Q: What does evGW0 give for Tl3PS4 (space group Pnma) (geometry from r2SCAN plus rVV10 nonlocal correlation)?
A: The theoretical least direct gap is 3.25 eV.
In the lab, Tl3PS4 (Pnma) shows a band gap of 2.0 eV (from S K emission and absorption edges, error 0.2 eV, X-ray emission and absorption).

Task: estimate the HSEsol result for BaTe4O9 (space group C2/c).
Answer: theoretical least direct gap 4.41 eV

Task: estimate the CAM-B3LYP result for 2H-WSe2 (space group P63/mmc) (on the r2SCAN+rVV10 structure).
Answer: theoretical least direct gap 4.19 eV
Experiment gives it a smallest direct gap of 1.69 eV (as the energy of the A exciton, extrapolated to 0 K, by reflectance contrast spectroscopy, on a flake 20 nm thick).

Q: What does CAM-B3LYP give for layered perovskite Ti2La2O7 (space group P2_1) (with r2SCAN cell and atomic positions)?
A: The theoretical least direct gap is 7.63 eV.
When it is measured, the band gap is 3.8 eV (monoclinic perovskite).

Q: What does PBE0 give for fergusonite NbSmO4 (remark: 4f levels left out)?
A: The theoretical least direct gap is 6.17 eV.
In experiments on NbSmO4 (C2/c), the band gap is 4.95 eV (monoclinic fergusonite, powder, UV-vis diffuse reflectance).

Task: estimate the G0W0@r²SCAN, plus r²SCAN's shift by spin-orbit coupling result for tetragonal AuCsCl3 perovskite (geometry from r2SCAN plus rVV10 nonlocal correlation).
Answer: theoretical least direct gap 1.15 eV

Q: What does vdW-DF3-opt2 give for demicheleite-(Br) (BiSBr) (space group Pnma)?
A: The theoretical least direct gap is 1.89 eV.
In the lab, BiSBr (Pnma) shows a smallest direct gap of 2.03 eV (film, photothermal deflection spectroscopy).

Task: estimate the HSE06 with spin-orbit coupling result for Rb3Ta2AsS11 (space group Cc) (on the r2SCAN+rVV10 structure).
Answer: theoretical least direct gap 2.83 eV
As measured, Rb3Ta2AsS11 (Cc) has an optical gap of 2.21 eV (powder, electronic absorption spectroscopy).

Q: What does G0W0@PBE give for Nb2Tl4S11 (space group P-1) (geometry from r2SCAN plus rVV10 nonlocal correlation)?
A: The theoretical least direct gap is 2.04 eV.

Task: estimate the LC-ωPBE result for KTaO3 (space group Pm-3m) (on the r2SCAN structure).
Answer: theoretical least direct gap 9.46 eV
Measurements on it find a smallest direct gap of 4.35 eV (single crystal, spectroscopic ellipsometry).

Q: What does r²SCANh give for BeTe (space group F-43m) (on the r2SCAN structure)?
A: The theoretical least direct gap is 4.58 eV.
Experiment gives BeTe (F-43m) a smallest direct gap of 4.1 eV (zinc blende, 300 K, optical reflection).

Q: What does evGW0 give for WNa3O4Cl (space group P4/nmm) (with r2SCAN cell and atomic positions)?
A: The theoretical least direct gap is 8.11 eV.